Simulation summary

- Li3Ba2BiTe3 in Pmm2: r²SCAN+rVV10 total magnetic moment per atom 0.00 μB/atom
- LiBO2 in P21/c: r²SCAN high-frequency dielectric constant 2.50, minimum optical vibrational frequency 102 cm⁻¹, highest zone-centre vibrational frequency including the LO shift 1603 cm⁻¹, Pekar factor 1/ε∞ − 1/ε_0 0.205
- Ge4Te3I2 in P-3m1: r²SCAN+D4 total magnetic moment per atom 0.00 μB/atom
- MgRh6P4 in P-6m2: r²SCAN+rVV10 negative of the ratio of the real to the imaginary part of the permittivity at 633 nm 0.00, reflectivity at 633 nm 49 %
- SrCaO2 in R-3m: r²SCAN formation energy from the elements -3.08 eV per atom
- Mg2ScTaN4 in I-4m2: r²SCAN calculated Eg 0.31 eV
- Mg2IrH4 in C2/m: r²SCAN logarithmic average phonon frequency ω_log in r2SCAN 26.6 meV, intrinsic London penetration depth calculated with r²SCAN 63 nm, clean-limit coherence length (r2SCAN) 151 nm, superconducting gap variation over the Fermi surface (r2SCAN) 88 %, electron–phonon coupling constant times mean square phonon energy in r2SCAN 1284 meV²
- Pd3CdTl2 in P6/mmm: HSE atomic volume 21.5 Å^3/atom
- Ti2Nb in P-3m1: r²SCAN atomic volume 17.6 Å^3/atom
- CuScS2 in P3m1: r²SCAN atomic volume 18.2 Å^3/atom; vs lab value: volume = 18.40 Å³/atom (diffraction)
- cubic Laves phase TaBe2: GGA-PBEsol formation energy from the elements -0.19 eV per atom
- HfTcN in P4/nmm: r²SCAN atomic volume 12.6 Å^3/atom
- Ta2WH2 in I4/mmm: r²SCAN atomic volume 11.5 Å^3/atom
- Li2FeTeO6 in P-1: r²SCAN+U total magnetic moment per atom 0.00 μB/atom
- Cs2BrClF2 in P4/mmm: HSE calculated Eg 4.28 eV
- RbTaO3 in R-3: r²SCAN, of the electrons alone, at long wavelengths refraction index 1.834, birefringence δ 0.213